Simulation summary

Within PBE, orthorhombic VSeO5 in Pnma (remark: doubtful) is found to have a DOS within ~0.4 eV of E_F of 0.192 states/eV per atom and an electron spin polarization in an energy window around E_F of 88.85 %.

Within PBE+D3(BJ), orthorhombic SrPbAsI in Pmm2 is found to have a wavenumber of the lowest-lying optical phonon at the Brillouin zone centre (negative if imaginary) of -29.72 1/cm.

Within PBE, trigonal ordered ZnS0.5Se0.5 in P3m1 (remark: without LO-TO splitting) is found to have a maximum zone-center phonon frequency (no LO-TO splitting) of 285 1/cm.

Within rigid-ion Morse (force field), Sr2ZrTiO6 in Amm2 (started as Amm2) (remark: doubtful) is found to have a G_VRH of 101.4 GPa, a Hill-averaged Young's modulus of 254.9 GPa, a Poisson's ratio from the Hill-averaged bulk and shear moduli of 0.257, an isotropic aggregate V_P of 7.781 km s⁻¹, a transverse elastic wave velocity in the polycrystal of 4.452 km s⁻¹ and a Debye temperature Θ_D from the average sound velocity of 621.3 K.

Within GW (G₀W₀@PBE), WMoSe2Te2 in P3m1 (+1% biaxial strain in the (0001) plane) is found to have a calculated bandgap of 0.92 eV.

tetragonal Pb2TiNbO6 in P4/mmm (ε_biax = -2.25% in the (001) plane) was studied in PBEsol, where its DOS within ~0.2 eV of E_F equals 0.245 states/eV per atom.

orthorhombic ordered PbS0.25Se0.75 in Imma was studied in SCAN, where its harmonic mean of the directional hole effective masses equals 0.112 m_e.

Within PW91, tetragonal InH2F in P4/mmm is found to have a cell volume per atom of 15.8 Å3/atom.

Within PBEsol, monoclinic ordered Cd0.75Zn0.25Se in Pm is found to have an E − E(P21 ordering) of 6.173 meV/atom.

Pb2Si2Ge3C in Fmm2 was studied in PET-OMat-S (machine-learned potential), where its formation energy equals 0.41 eV/atom.

2H-silver aluminate (ε_biax = +1% in the (0001) plane) was studied in PBEsol, where its calculated minimum direct band gap equals 2.667 eV.

cubic Zr3SnO8 in Pm-3m was studied in PBEsol, where its density equals 6.614 g/cc, its average nearest-neighbor distance equals 2.196 Å, its lattice constant a equals 5.074 Å and its Sn-site bond length averaged over the 8 nearest neighbours equals 2.195 Å.

Within PBEsol, trigonal ordered AlP0.5As0.5 in P3m1 (+3.6% shear, axes [1-100] and [0001]) is found to have a harmonic mean of the directional hole effective masses of 0.327 m_e, a strain energy per atom of 2.894 meV/atom and a τ of 1.186 GPa.

tetragonal lead(II) oxide in P4/nmm was studied in r²SCAN+rVV10, where its formation energy equals -1.27 eV/atom. In experiments on it, the formation enthalpy is -219 kJ/mol (litharge (red), 298.15 K).

Within PET-OMat-S (machine-learned potential), Al3PAs2 in I-4m2 (-2.25% uniaxial strain along [100]) is found to have a strain energy per atom of 4.056 meV/atom and a uniaxial normal stress (compression negative) of -2.596 GPa.

Within PBEsol, CdHgZnS3 in P3m1 is found to have a bulk modulus K of 65 GPa.

Within PBEsol, monoclinic ordered Mg0.25Zn0.75O in Pm is found to have a total energy minus that of the Cm configuration in which 42% of pairs are unlike of -0.023 meV/atom.

Within PBEsol, tetragonal silver(II) oxide in I41/a (ε_biax = +1.5% in the (100) plane) (remark: doubtful: the gap is so narrow that the bands may be crossed or inverted) is found to have a calculated bandgap of 0.06 eV. In experiments on unstrained AgO (P21/c), the band gap is 1.1 eV (upper end of a quoted experimental range).

Within LDA+U, cubic NdGa3 in Pm-3m is found to have a DOS within ~0.4 eV of E_F of 0.381 states/eV per atom and a maximum local spin moment of 2.986 μB.

trigonal Ga2AlP2Sb in P3m1 was studied in TPSS, where its cell volume per atom equals 23.3 Å3/atom.

Within PBE, trigonal ordered CuAl0.5Ga0.5O2 in P-3m1 is found to have a bulk modulus K of 163 GPa.

Within r2SCAN, tetragonal ordered GaP0.5As0.25Sb0.25 in P-42m is found to have a calculated minimum direct band gap of 0.555 eV.

Within PBEsol, orthorhombic ordered In0.5Al0.5As0.5Sb0.5 in Pmm2 is found to have a bulk modulus K of 54 GPa.

Within PBE, Sr2RuO2S2 in Imm2 is found to have a DOS within ~0.2 eV of E_F of 0.452 states/eV per atom.

Within MACE-MPA-0 (machine-learned potential), trigonal ordered Hf0.375Zr0.625N in P3m1 is found to have a total energy minus that of the P-6m2 configuration in which 38% of pairs are unlike of 2.079 meV/atom.

TiCuNiAl in P4mm was studied in PBEsol (remark: without LO-TO splitting), where its maximum zone-center phonon frequency (no LO-TO splitting) equals 306 1/cm.

Within optB88-vdW, trigonal ordered WSe1.5Te0.5 in P3m1 (remark: doubtful: it includes the strain energy of another functional's geometry) is found to have a formation energy of -0.38 eV/atom.

Within r2SCAN, Cd4S3Te in R-3m (remark: doubtful) is found to have a cell volume per atom of 22.1 Å3/atom.

Within Stillinger-Weber (force field), wurtzite gallium nitride in P63mc (ε_biax = -1% in the (0001) plane) is found to have a strain energy per atom of 2.955 meV/atom and an average of the two in-plane principal stresses (tension taken as positive) of -4.163 GPa.

Within PBEsol, trigonal Ga5AlP6 in P31m is found to have a density of 3.858 g/cc, an average nearest-neighbor distance of 2.353 Å, a lattice constant a of 6.644 Å, a cell length c of 6.321 Å and a P-site bond length averaged over the 4 nearest neighbours of 2.356 Å.

rhombohedral ordered ScIn0.5Ga0.5O3 in R3 was studied in r²SCAN+D3(BJ)-ATM, where its calculated minimum direct band gap equals 4.580 eV.

cubic SrTiO3 in Pm-3m was studied in r2SCAN (remark: doubtful: it includes the strain energy of another functional's geometry), where its energy per atom referenced to the P4mm structure equals -1.72 meV/atom.